With MACE-MPA-0 (machine-learned potential), we obtain for Cd2ZrO4 in P4322 a volume per atom of 14.9 Å^3/atom.

With PET-OMat-S (machine-learned potential), we obtain for Ag a volume per atom of 17.9 Å^3/atom. Experimentally, it has a volume of 17.06 Å³/atom (diffraction).

With WC, we obtain for cubic HfV in Pm-3m a volume per atom of 17.6 Å^3/atom.

With GGA-PBEsol, we obtain for orthorhombic IrRh4Cu2 in Imm2 a volume per atom of 13.1 Å^3/atom.

Calculations on rhombohedral CsReCl6 in R-3 with PET-OMat-S (machine-learned potential) yield a volume per atom of 31.8 Å^3/atom.

Calculations on tetragonal Ta8V8Fe5Co3 in P422 with HSE12 yield a volume per atom of 13.9 Å^3/atom.

Calculations on monoclinic CaMgSn2P4O16 in C2/m with MACE-MPA-0 (machine-learned potential) yield a volume per atom of 12.7 Å^3/atom.

With GGA-PBEsol, we obtain for Ti5O2 in C2/c a volume per atom of 12.6 Å^3/atom.

Calculations on monoclinic Mg2ZnHg7S6Se4 in C2 with r²SCAN yield a volume per atom of 26.0 Å^3/atom.

With HSE, we obtain for orthorhombic SrCaZnP2 in Cmc21 a volume per atom of 23.5 Å^3/atom.

With HSE, we obtain for V2WSi5Ge in C2 a volume per atom of 13.0 Å^3/atom.

With HSE, we obtain for delta′-NbN in P63/mmc a volume per atom of 10.6 Å^3/atom. As measured, it has a volume of 10.55 Å³/atom (diffraction).

Calculations on delafossite AgInO2 in R-3m with SevenNet-l3i5+D3(BJ) (machine-learned potential) yield a volume per atom of 15.1 Å^3/atom. As measured, it has a volume of 14.63 Å³/atom (diffraction).

Calculations on KBa2BiO5 in Immm with MACE-MPA-0 (machine-learned potential) yield a volume per atom of 19.9 Å^3/atom.

With PET-OMat-S (machine-learned potential), we obtain for orthorhombic Zr6FeNi in Fmmm a volume per atom of 19.6 Å^3/atom.

Calculations on NiAs-type MgSe with optB88-vdW yield a volume per atom of 21.4 Å^3/atom.